Calculated properties

Calculations on SiO2 (silicon dioxide) (space group P21, No. 4) (pressure: 4 GPa) with HSE06 yield a calculated smallest direct gap of 7.708 eV. Experimentally, SiO2 (P42/mnm) at ambient pressure has an optical gap of 8.75 eV (single crystal, 290 K, optical absorption threshold).
With HSE06, we obtain for AlB2N3 (space group P63mc, No. 186) (pressure: 8 GPa) a calculated smallest direct gap of 6.714 eV.
With MN12-SX, we obtain for InAlO3 (space group R3m, No. 160) (pressure: 3 GPa) a calculated smallest direct gap of 3.788 eV.
With HSE06, we obtain for NaLi5H4At2 (space group C222, No. 21) a calculated smallest direct gap of 4.025 eV.
Calculations on InAlP2 (space group P-4m2, No. 115) (biaxial ε∥ = -3%, (100) plane) with HSE06 yield a calculated smallest direct gap of 1.665 eV. Measurements on In0.5Al0.5P (zincblende random alloy, F-43m) find a smallest direct gap of 2.6 eV (film, low-temperature optical absorption).
With HISS, we obtain for MgBr2 (magnesium dibromide) (space group I-42d, No. 122) (same cell size and shape as MgCl2) a calculated smallest direct gap of 5.977 eV. In experiments on unstrained MgBr2 (P-3m1), the band gap is 8.2 eV.
With BLYP, we obtain for RbClF (space group I4/mmm, No. 139) a calculated smallest direct gap of 2.748 eV.
Calculations on zircon-type hafnium orthosilicate (pressure: 20 GPa) with PBE0 yield a calculated smallest direct gap of 9.021 eV.
With LDA (VWN), we obtain for Cd5Hg3S8 (space group P3m1, No. 156) (biaxial ε∥ = -3%, (0001) plane) (remark: doubtful: the gap is so narrow that the bands may be crossed or inverted) a calculated smallest direct gap of 0.052 eV.
With HSE06, we obtain for AgHI2 (space group I4/mcm, No. 140) a calculated smallest direct gap of 2.116 eV.
Calculations on ZnAlSbS (space group R3m, No. 160) (same cell size and shape as ZnAlAsS) with HSE06 yield a calculated smallest direct gap of 0.561 eV.
With BEEF-vdW, we obtain for Li3SbSe3S (space group Cm, No. 8) a calculated smallest direct gap of 1.493 eV.